| compound | space group | case | experiment | theory | remark | result |
|---|---|---|---|---|---|---|
| CsAg2PS4 | C2 | - | - | r²SCAN+rVV10 | - | cell volume per atom 25 Å³/atom |
| CsCuLa2S3Te | Cmcm | element: Cu | - | PBEsol, harmonic | - | DFT-PBEsol per-axis ⟨u²⟩^(1/2) of Cu at T = 298 K 0.139 Å |
| CaMgPb2 | P4/mmm | - | - | r2SCAN | - | ΔH_f -0.4 eV atom⁻¹ |
| Ga5NaO12Ti2 | Pbam | - | - | r2SCAN | - | ΔH_f -2.5 eV atom⁻¹ |
| BaLaS6Ti2 | P-6m2 | - | - | r²SCAN+rVV10 | - | ΔH_f -2.0 eV atom⁻¹ |
| ClScTe | Pmmn | - | - | r²SCAN+D4 | - | density 3.98 g/cm3; signed distance to the hull of all other phases (positive above) 41 meV per atom |
| BrCuSe3 | Pmna | - | - | r²SCAN+rVV10 | - | density 5.08 g/cm3; signed distance to the hull of all other phases (positive above) 13 meV per atom; energy of cohesion 2.92 eV atom⁻¹ |
| lanthanum copper oxysulfide (LaCuOS) | P4/nmm | - | - | r2SCAN | without LO-TO splitting | highest Γ-point phonon frequency 469 cm⁻¹ |
| wurtzite cobaltous oxide | P63mc | - | CoO (Fm-3m): volume 9.65 Å³/atom (diffraction) | r2SCAN | - | cell volume per atom 12 Å³/atom |
| AsHgO4Zn | P-1 | - | - | r²SCAN+rVV10 | - | density 6.85 g/cm3; signed distance to the hull of all other phases (positive above) 9 meV per atom; energy of cohesion 3.70 eV atom⁻¹ |
| As2CsTc2 | I4/mmm | - | - | r2SCAN | the magnetic order is undecided | site magnetic moment (max.) 0.53 μ_B; magnetization 0.11 T; abs(P(E_F)) 3 %; energy by which FM order is favored over the best competing order 0.0 meV per magnetic atom |
| Li2PdSb | F-43m | - | - | r2SCAN | - | phonon contribution to the resistivity at T = 300 K along the best-conducting axis 14.22 μΩ·cm; ratio of the largest to the smallest principal resistivity 1.00; Ziman resistivity ρ_e-ph at T = 77 K (r²SCAN) 2.61 μΩ·cm; phonon-limited (1/ρ)(dρ/dT) at T = 300 K from r2SCAN 0.359 % per K; τ_Drude (300 K, r2SCAN) 9.5 fs; r2SCAN plasma frequency 6.02 eV |
| Al3Ca2Mg | R-3m | - | - | r2SCAN | - | density 2.27 g/cm3; signed distance to the hull of all other phases (positive above) 25 meV per atom; energy of cohesion 3.06 eV atom⁻¹; DOS at E_F 0.48 per eV per atom |
| PdTa | P4/nmm | - | - | r2SCAN | - | v_F (rms) 5.62 10⁵ m/s |
| Br6Cs2GePb | P21/m | - | - | r2SCAN | - | cell volume per atom 40 Å³/atom |
| CNiSc | P42/mmc | - | - | r²SCAN+rVV10, for the best-conducting or the mean polarisation | - | photon energy for an interband contribution of 1 to the imaginary permittivity (light polarized along the best-conducting direction or polarization-averaged) 0.32 eV; lowest plasmon energy (best-conducting or mean polarization) 14.37 eV |
| B2MoO8Ti | I-4m2 | - | - | r²SCAN, of the electrons alone, at long wavelengths | - | refractive index (RI) 2.619; birefringence 0.039 |
| Ba2N2PdRh | Pmmm | - | - | r2SCAN | - | cell volume per atom 21 Å³/atom |
| LiZrRuRh | F-43m | - | - | r²SCAN+rVV10, from the optical spectrum | - | intraband plasma frequency 5.42 eV |
| CdRbSbTe3 | Cmc21 | - | - | HSE06 | - | calculated band gap E_g 0.9 eV |
| Mo3O6(BO3)2 | Cm | - | - | HSE06 | - | calculated E_g (direct) 3.54 eV |
| AsMg | Fm-3m | - | - | r2SCAN | - | cell volume per atom 21 Å³/atom |
| BaS3Te | Pnma | temperature: 300 | - | Boltzmann equation in PET-MAD, on a structure that the potential relaxed and DFT didn't | - | mean LTC at 300 K (phonon Boltzmann equation, machine-learned force field) 0.54 W/mK; lattice contribution to the thermal conductivity at 300 K, maximum over all directions (Boltzmann transport, machine-learnt potential) 0.57 W/mK; κ_L along the lowest-κ direction at 300 K (MLIP, BTE) 0.52 W/mK; max-to-min anisotropy ratio of the phonon thermal conductivity at 300 K from BTE calculations with a machine-learned force field 1.09; orientation-averaged phonon thermal conductivity at 300 K excluding phonon-isotope scattering (BTE with MLIP force constants) 0.55 W/mK; mean relative phonon linewidth at 300 K (BTE, machine-learning potential) 7.9 % |
| NaMg2In4 | P4/mmm | - | - | r2SCAN | - | total magnetic moment per atom 0.0 μ_B/atom |